Calculated properties

Formula & Symmetry & Method & Remark & Result & experiment \\
\hline
Rb$_{4}$Ge(P$_{2}$S$_{6}$)$_{2}$ & C2/c, monoclinic & PBE & - & unit-cell parameter a 12.920 Å; b lattice parameter 8.405 Å; unit-cell parameter c 24.288 Å; β 101.82 degrees & - \\
CsCl-type CsBr & Pm-3m, cubic & SCAN & - & unit-cell parameter a 4.302 Å & a = 4.29 Å (CsCl type (B2), 298 K) \\
Ni$_{3}$(BO$_{3}$)$_{2}$ & Pnnm, orthorhombic & r2SCAN & - & unit-cell parameter a 4.449 Å; b lattice parameter 5.398 Å; unit-cell parameter c 8.276 Å & a = 4.459, b = 5.396, c = 8.297 Å (diffraction, on the paper's own axes) \\
Rb2TeI6 & Fm-3m & PBE & - & unit-cell parameter a 11.923 Å & - \\
perovskite KCuF$_{3}$ & I4/mcm, tetragonal & r2SCAN0 & - & unit-cell parameter a 5.804 Å; unit-cell parameter c 7.801 Å & a = 5.855, c = 7.85 Å (tetragonal distorted perovskite, 298 K, larger tetragonal cell, X-ray powder diffraction) \\
Ca$_{2}$CuO$_{3}$ (calcium copper oxide) & Immm, orthorhombic & optB88-vdW & - & unit-cell parameter a 3.247 Å; b lattice parameter 3.808 Å; unit-cell parameter c 12.156 Å & a = 3.259, b = 3.779, c = 12.239 Å (diffraction, on the paper's own axes) \\
zero-dimensional perovskite Cs$_{4}$PbBr$_{6}$ & R-3c, rhombohedral & optB88-vdW & - & unit-cell parameter a 13.634 Å; unit-cell parameter c 17.271 Å & a = 13.73, c = 17.32 Å (diffraction) \\
Li2ZnGe & F-43m & optB88-vdW & - & unit-cell parameter a 6.154 Å & a = 6.114 Å (diffraction) \\
TlHgCl$_{3}$ (thallium mercury chloride) & Pnma, orthorhombic & r2SCAN+D3 & D3 may have made this false & unit-cell parameter a 9.060 Å; b lattice parameter 4.314 Å; unit-cell parameter c 14.138 Å & a = 9.16, b = 4.355, c = 14.04 Å (powder X-ray diffraction, on the paper's own axes) \\
YSAG (Y$_{3}$Sc$_{2}$Al$_{3}$O$_{12}$) & - & HSE06 & - & unit-cell parameter a 12.316 Å & a = 12.271 Å (garnet) \\
Ru2Ge3 & P-4c2 & PBE+D3 & - & unit-cell parameter a 5.728 Å; unit-cell parameter c 9.240 Å & a = 5.709 Å (tetragonal Ru2Si3 type, x-ray diffraction) \\
C15 GdRh$_{2}$ & - & BEEF-vdW & - & unit-cell parameter a 7.623 Å & a = 7.47 Å (MgCu2 type, Rh-rich sample) \\
LaCoGe$_{3}$ (lanthanum cobalt germanide) & I4mm, tetragonal & r2SCAN+D4 & - & unit-cell parameter a 4.328 Å; unit-cell parameter c 9.819 Å & a = 4.351, c = 9.872 Å (tetragonal BaNiSn3 type, 300 K, powder X-ray diffraction) \\
beta-Ti3Au & Pm-3n & BLYP & - & unit-cell parameter a 5.171 Å & a = 5.097 Å (A15) \\
chalcopyrite LiGaTe$_{2}$ & - & PBEsol & - & unit-cell parameter a 6.320 Å; unit-cell parameter c 11.737 Å & a = 6.338, c = 11.701 Å (chalcopyrite, 300 K, powder XRD) \\
Cu$_{2}$MnAl Heusler alloy & Fm-3m, cubic & BEEF-vdW & - & unit-cell parameter a 5.984 Å & a = 5.9 Å \\
ErCl$_{3}$ (erbium chloride) & C2/m, monoclinic & PBEsol & - & unit-cell parameter a 6.780 Å; b lattice parameter 11.725 Å; unit-cell parameter c 6.767 Å; β 108.77 degrees & - \\
zinc-blende GaAs & F-43m & r2SCANh & - & unit-cell parameter a 5.656 Å & a = 5.654 Å (zinc blende, 300 K) \\
stannite Cu$_{2}$CdSnSe$_{4}$ & I-42m, tetragonal & SCAN & - & unit-cell parameter a 5.830 Å; unit-cell parameter c 11.473 Å & a = 5.826 Å (tetragonal) \\
Li2In2GeSe6 & Cc & r2SCAN+D4 & - & unit-cell parameter a 12.796 Å; b lattice parameter 7.469 Å; unit-cell parameter c 12.721 Å; β 109.99 degrees & a = 12.723, b = 7.453, c = 12.67 Å (single crystal, 296 K, single-crystal diffraction, on the paper's own axes) \\
spinel Sn$_{3}$N$_{4}$ & - & PBE & - & unit-cell parameter a 9.138 Å & a = 9.014 Å (powder X-ray diffraction) \\
Ba$_{2}$GdInTe$_{5}$ (barium gadolinium indium telluride) & Cmc2$_{1}$, orthorhombic & PBE+D3 & - & unit-cell parameter a 4.540 Å; b lattice parameter 20.042 Å; unit-cell parameter c 14.008 Å & a = 4.501 Å (153 K, X-ray diffraction, on the paper's own axes) \\
Th3P4-type Nd$_{3}$Te$_{4}$ & - & vdW-DF3-opt2 & - & unit-cell parameter a 9.461 Å & a = 9.43 Å (Th3P4 type) \\
CsCl-type TlBr & Pm-3m, cubic & vdW-DF2 & - & unit-cell parameter a 4.153 Å & a = 3.99 Å (CsCl type) \\